- ZnTe (P6₃mc), +2% biaxial strain in the (0001) plane: PET-MAD-S 1.6+D3(BJ) (machine-learned potential) energy relative to the unstrained cell 6.828 meV/atom, mean in-plane stress, positive in tension 1.933 GPa
- MoRu (P4/mmm), on the lattice of MoCu: DFT-LDA density of states within about 0.2 eV of the Fermi level 1.129 states/eV per atom, mean Fermi velocity 5.956 10⁵ m/s
- y-Y₂Si₂O₇: SevenNet-0 (machine-learned potential) energy relative to the C2/m structure 3.30 meV/atom
- BiSbTe₃ (R3m): TPSS (remark: doubtful: the gap is so narrow that the bands may be crossed or inverted) theoretical smallest direct gap 0.121 eV
- Li6CS (P-6m2), +3% biaxial strain in the (0001) plane: AM05 volume 12.9 Å³/atom
- RbLiIBr (R3m): r2SCAN+D4 volume 33.4 Å³/atom
- PbO, sheet: DFT (PBEsol) ionization energy 4.76 eV
- cubic SrMoO₃, at 2 GPa: DFT-LDA theoretical band gap 0.00 eV
- Pb₃GeSSe₂Te, 2D sheet, -0.75% uniaxial strain along a shortest lattice vector: DFT (PBE) lattice constant a 4.302 Å, lattice constant b 8.745 Å, mean distance to the nearest neighbour 2.755 Å, height between the outermost atoms 3.158 Å, shortest distance from Pb to its first shell of neighbours 2.800 Å, transverse strain in the plane 0.473 %
- TiMo₂NbSi₄ (Pmm2): PET-MAD-S 1.6 (machine-learned potential) volume 14.9 Å³/atom
- antifluorite Mg₂C, -3.6% uniaxial strain along [001]: r2SCAN+D4 volume 12.7 Å³/atom
- tetragonal perovskite PbTiO₃, -1.2% uniaxial strain along [100]: GW (G₀W₀@PBE) theoretical smallest direct gap 4.308 eV
- TaWMoN₃ (P6̄m2): PET-OMAD-S (machine-learned potential) bulk modulus 336 GPa
- PbZrO₃ (P4mm): DFT (PBEsol) energy relative to the Pm-3m structure -46.45 meV/atom
- Pt₂AgZn (Pmmm): r2SCAN meta-GGA lowest optical phonon at the zone centre (negative if imaginary) 74.30 cm⁻¹
- Zr₂VRu₃Si₃ (Amm2), +2.4% biaxial strain in the (001) plane: DFT (PBE) net magnetic moment 0.13 μB/atom
- Al₂GeSiO₇ (Cm): DFT (PBEsol) (remark: doubtful) hole mass (harmonic mean over directions) 1.823 m_e
- VTaNbC₃ (P3m1): r2SCAN meta-GGA lattice constant a 3.107 Å, lattice constant c 7.527 Å, density 9.522 g/cm³, mean distance to the nearest neighbour 2.170 Å
- Ba₂RuTaO₆ (Fm3̄m): DFT (PBEsol) bulk modulus 188 GPa
- Sn₂PbSi (P4̄m2), on the lattice of Sn2GeSi: r2SCAN meta-GGA (remark: without LO-TO splitting) highest zone-center phonon frequency 376 cm-1
- MoSeTe, 2D sheet, +1.5% uniaxial strain in its plane, at right angles to a shortest lattice vector: DFT (PBE) (remark: without LO-TO splitting) highest zone-center phonon frequency 313 cm-1
- TaWCo₆ (P6̄m2), +1.5% biaxial strain in the (11-20) plane: DFT (PBE) theoretical band gap 0.00 eV
- AuZn₃ (R3̄m): DFT (PBE) formation energy -0.05 eV/atom; vs measured: AuZn3 (Pm-3n): formation enthalpy = -93.8 kJ/mol (298 K)
- AuCuAl₄ (I422), +2% uniaxial strain along [001]: EAM (force field) volume 17.3 Å³/atom
- Fe₃CoMn₂ (P3m1): BLYP density of states within about 0.2 eV of the Fermi level 1.305 states/eV per atom
- diamond cubic Si (Fd3̄m): DFT (PBEsol) volume 20.1 Å³/atom; vs measured: volume = 20.02 Å³/atom (diffraction)
- Sn₂GeSiO₈ (Pm), +0.75% biaxial strain in the (001) plane: HSE06@PBE theoretical smallest direct gap 3.258 eV
- LiSbTe₂ (Pnnm): DFT-LDA energy relative to the P-3m1 order 39.33 meV/atom
- TiO₂ (P4₂/nmc): DFT-LDA theoretical band gap 2.32 eV; vs measured: TiO2 (anatase, I41/amd): band gap = 3.2 eV
- ZrTiO₄ (R3̄m): DFT (PBEsol) lattice constant a 3.508 Å, lattice constant c 16.80 Å, density 5.649 g/cm³, mean distance to the nearest neighbour 2.088 Å; vs measured: ZrTiO4 (orthorhombic, Pbcn): density = 5.15 g/cm³ (theoretical density from unit cell)
- Fe₄Co₃ (R3), at 10 GPa: SevenNet-l3i5 (machine-learned potential) volume 10.7 Å³/atom
- sphalerite-type CdSe, +1.5% biaxial strain in the (111) plane: PET-OMat-S (machine-learned potential) (remark: without LO-TO splitting) highest zone-center phonon frequency 152 cm-1; vs measured: unstrained CdSe (zincblende, F-43m): zone-centre TO phonon = 169 cm⁻¹ (300 K)